Calculated properties

At the DFT-PBEsol level, thiospinel V<sub>2</sub>CuS<sub>4</sub> (pressure: 1.5 GPa) shows a density of states within about 0.4 eV of the Fermi level of 0.823 states/eV per atom, a spin polarisation near the Fermi level of 60.00 % and a largest spin moment on one atom of 1.245 μB.
According to r2SCAN+SOC, rock-salt SnTe in Fm-3m has a volume of 32.3 Å³/atom. As measured, it has a volume of 31.45 Å³/atom (diffraction).
According to DFT-PBE, TmFe₆Co₆C₆ in R-3m, No. 166 has a lattice constant a of 9.248 Å and a lattice constant c of 7.297 Å.
At the PET-MAD-S 1.6 (machine-learned potential) level, Sn<sub>4</sub>CuAu<sub>3</sub> in P-3m1 (+2.4% [1-100] uniaxial strain, lateral dimensions fixed) shows an energy relative to the unstrained cell of 4.009 meV/atom and a uniaxial stress, positive in tension of 2.384 GPa.
According to GFN1-xTB (tight binding), Ti<sub>3</sub>HfO<sub>8</sub> in Cmmm ((010)-plane biaxial strain: -0.75%) (remark: doubtful) has a mean electron effective mass of 1.37 m_e.
According to PET-OMat-S (machine-learned potential), BiAlMn<sub>2</sub> in Pmn2<sub>1</sub> (remark: without LO-TO splitting) has a highest zone-center phonon frequency of 303 cm-1.
According to LAK, BaSr2Hf3O9 in P-3m1 has a hole mass (harmonic mean over directions) of 1.264 m_e.
According to AM05, ScH2F in P4/mmm has an elastic Debye temperature of 456.3 K.
According to DFT-PBEsol, Tl2InI3 in Cmmm (at 4.5 GPa) has a volume of 30.6 Å³/atom.
At the DFT-PBEsol level, AlGaIn₂O₆ in P6̄m2, hexagonal shows a hole mass (harmonic mean over directions) of 1.780 m_e, a shear modulus (Hill average) of 83.28 GPa, a Young's modulus (Hill average) of 218.2 GPa, an elastic constant C11 of 289.3 GPa and an elastic constant C12 of 152.5 GPa.
According to LDA (VWN), a sheet of GeSb2S4 (remark: doubtful: the gap is so narrow that the bands may be crossed or inverted) has a calculated smallest direct gap of 0.394 eV.
At the PET-OMAD-S (machine-learned potential) level, hcp Hf in P63/mmc (remark: without LO-TO splitting) shows a highest zone-center phonon frequency of 115 cm-1.
According to DFT (LDA), rock-salt CaTe in Fm-3m has a static dielectric constant of 12.3.
According to GFN1-xTB (tight binding), a sheet of WSSe (-2% biaxial strain in its plane) (remark: without LO-TO splitting) has a highest zone-center phonon frequency of 432 cm-1.
According to MACE-MPA-0 (machine-learned potential), Rh<sub>3</sub>LuC in Pm-3m has a volume of 14.1 Å³/atom.
At the DFT-PBEsol level, VTa<sub>6</sub>C<sub>7</sub> in Immm shows a density of states within about 0.4 eV of the Fermi level of 0.374 states/eV per atom.
According to PBE+U, NbFeCo<sub>2</sub>O<sub>6</sub> in P2<sub>1</sub>/c has a volume of 10.7 Å³/atom.
According to PBE+D4, CuSe<sub>3</sub> in P4/mmm has a lowest optical phonon at the zone centre (negative if imaginary) of 14.86 cm⁻¹.
According to SevenNet-0 (machine-learned potential), Sn<sub>3</sub>La<sub>2</sub>SrO<sub>9</sub> in P-3m1 has a lowest optical phonon at the zone centre (negative if imaginary) of -201.9 cm⁻¹.
According to WC, ZnHgSe<sub>2</sub> in P6<sub>3</sub>mc (remark: doubtful: it includes the strain energy of another functional's geometry) has a formation energy of -0.41 eV/atom.
At the rev-vdW-DF2 level, MoZrSe<sub>4</sub> in P-6m2 (at the lattice parameters of ZrMoS<sub>4</sub>) shows a resistivity times mean free path, ρλ (along c) of 347.5 10⁻¹⁶ Ω m².
At the CHGNet 0.3.0 (machine-learned potential) level, lithium zinc nitride (LiZnN) in F-43m ((110)-plane biaxial strain: -0.8%) (remark: without LO-TO splitting) shows a highest zone-center phonon frequency of 393 cm-1.
At the DFT-r2SCAN level, zinc indium telluride (ZnIn<sub>2</sub>Te<sub>4</sub>) in I-4 (pressure: 3 GPa) shows a calculated smallest direct gap of 1.494 eV. As measured, ZnIn2Te4 (I-4) at ambient pressure has a smallest direct gap of 1.87 eV (reflectivity).
At the DFT-r2SCAN level, wurtzite cadmium telluride in P6<sub>3</sub>mc (wurtzite-type initial configuration) shows an elastic constant C33 of 70.57 GPa, an elastic constant C44 of 11.40 GPa, a Poisson's ratio (Hill average) of 0.349, a longitudinal speed of sound in a polycrystal of 3.220 km/s, a transverse speed of sound in a polycrystal of 1.550 km/s and an elastic Debye temperature of 158.2 K. Experimentally, CdTe (cubic, F-43m) has a Debye temperature of 162 K (300 K). Experimentally, CdTe (zincblende, F-43m) has a Poisson's ratio of 0.41, a longitudinal speed of sound of 3.35 km/s and a transverse speed of sound of 1.7 km/s (300 K).
At the WC level, a two-dimensional crystal of iron selenide (FeSe) (-1.6% in-plane biaxial strain) (remark: doubtful) shows a density of states within about 0.2 eV of the Fermi level of 0.733 states/eV per atom.
At the DFT-PBEsol level, Nb<sub>3</sub>Si<sub>4</sub>C<sub>5</sub>Ge<sub>2</sub> in Cm shows a density of states within about 0.4 eV of the Fermi level of 0.296 states/eV per atom.
At the DFT (LDA) level, wurtzite AlN in P63mc shows a calculated band gap of 4.61 eV. As measured, it has a band gap of 6.2 eV (2H, direct).
At the DFT-PBEsol level, Sr2H2ClBr in P4mm (remark: without LO-TO splitting) shows a highest zone-center phonon frequency of 937 cm-1.
At the DFT (LDA) level, Mg3Sb2 in P-3m1 (-1.5% biaxial strain in the (0001) plane) shows a calculated band gap of 0.22 eV. Measurements on unstrained Mg3Sb2 (P-3m1) find a band gap of 0.82 eV (0 K).
At the DFT-PBE level, GeSi<sub>2</sub> in C2/c ((001)-plane biaxial strain: -2.4%) shows a volume of 20.7 Å³/atom.
According to DFT-PBEsol, Ir<sub>2</sub>Hf in Fd-3m (at the lattice parameters of HfCo<sub>2</sub>) has a mean distance to the nearest neighbour of 2.533 Å and a mean distance from the Ir site to its 6 nearest neighbours of 2.395 Å.
At the DFT-r2SCAN level, a sheet of ThTe3 shows a lattice constant a of 4.445 Å, a lattice constant b of 6.289 Å, a mean distance to the nearest neighbour of 2.980 Å and a height between the outermost atoms of 7.039 Å.